Computed values

At the r2SCAN level, AuLa2LiO2Se2 in #115 shows a mean electron effective mass of 0.29 m_e.

According to PBEsol, MnNaCs2H6 in #164 (+1.5% biaxial strain in the (0001) plane) has a volume of 19 Å³/atom.

According to HSE06, SnGd3C in #221 (on the lattice of Gd3SnO) has a density of states within about 0.2 eV of the Fermi level of 0.242 states/eV per atom, a spin polarisation near the Fermi level of 36.64 % and a largest spin moment on one atom of 6.980 μB.

According to vdW-DF2, CaSr3O in #221 has a density of states within about 0.2 eV of the Fermi level of 0.579 states/eV per atom, a shear modulus (Hill average) of 11.82 GPa, a Young's modulus (Hill average) of 31.01 GPa, an elastic constant C11 of 32.56 GPa, an elastic constant C12 of 24.99 GPa and an elastic constant C44 of 24.10 GPa.

At the MACE-MPA-0 (machine-learned potential) level, bismuth oxide in #159 (-2.4% biaxial strain in the (0001) plane) shows a volume of 16 Å³/atom. As measured, unstrained Bi2O3 (P-421c) has a volume of 16.88 Å³/atom (diffraction).

At the r2SCAN+SOC level, MoRePAs3 in #8 shows a density of states within about 0.2 eV of the Fermi level of 0.438 states/eV per atom.

According to SevenNet-0 (machine-learned potential), Pt6Rh2Mn in #12 (remark: not the ground state) has a volume of 15 Å³/atom.

According to PBEsol, Y3VO6 in R3 has a net magnetic moment of 0.2 μB/atom.

At the r2SCAN+SOC level, SnMn2Ge in #107 (+2% biaxial strain in the (001) plane) shows a volume of 15 Å³/atom.

At the mTASK level, MoWO6 in #160 (-1.5% biaxial strain in the (0001) plane) shows a calculated smallest direct gap of 2.933 eV.

According to TM, Rh3Ti in #194 (remark: doubtful: it includes the strain energy of another functional's geometry) has a formation energy of -0.6 eV/atom.

According to rSCAN, BaOsGeO6 in P312 (remark: doubtful: the gap is so narrow that the bands may be inverted) has a hole mass (harmonic mean over directions) of 1.595 m_e.

According to CHGNet 0.3.0 (machine-learned potential), LaNi2Ge in Cmcm (-1.6% biaxial strain in the (001) plane) has an energy relative to the unstrained cell of 2.176 meV/atom and a mean in-plane stress, positive in tension of -1.270 GPa.

According to HSE06, Ga3Ag4MgCa2 in #115 has a density of states within about 0.2 eV of the Fermi level of 0.378 states/eV per atom.

According to r2SCAN, ZnBaSi in #194 (+2.4% biaxial strain in the (10-10) plane, other dimensions held) has a density of states within about 0.2 eV of the Fermi level of 0.248 states/eV per atom, an energy relative to the unstrained cell of 10.43 meV/atom and a mean in-plane stress, positive in tension of 2.530 GPa.

At the PBEsol level, barium rhodate in #194 shows a density of states within about 0.2 eV of the Fermi level of 0.555 states/eV per atom.

At the PBEsol level, Au2Cu2Ni5 in #71 (+2% biaxial strain in the (001) plane) (remark: doubtful) shows an energy relative to the unstrained cell of 9.403 meV/atom.

At the MACE-MPA-0 (machine-learned potential) level, Ni7LuCa2P3 in #119 shows a lowest optical phonon at the zone centre (negative if imaginary) of 68.41 cm⁻¹.

At the PBEsol level, CdHg3MgTe5 in R3m (at 6 GPa) shows a volume of 31 Å³/atom.

According to mBJ, Ti2CaBaO6 in #25 has a calculated band gap of 3.2 eV.

According to HSE06, Mg2LaZnAs3 in P63/mmc has a calculated band gap of 1.1 eV.

According to HSE06+D3(BJ), C22H12S2 in P21 has a calculated smallest direct gap of 2.108 eV and a hole mass (harmonic mean over directions) of 1.623 m_e.

According to G0W0+BSE, phosphorus trifluoride in #40 (-1.5% biaxial strain in the (100) plane) has a binding energy of the lowest direct exciton of 2.797 eV, an energy of the lowest bright exciton of 7.588 eV and a refractive index at 589 nm with excitons of 1.406.

According to rev-vdW-DF2, O in P42/mnm (at 2 GPa) has a volume of 14 Å³/atom.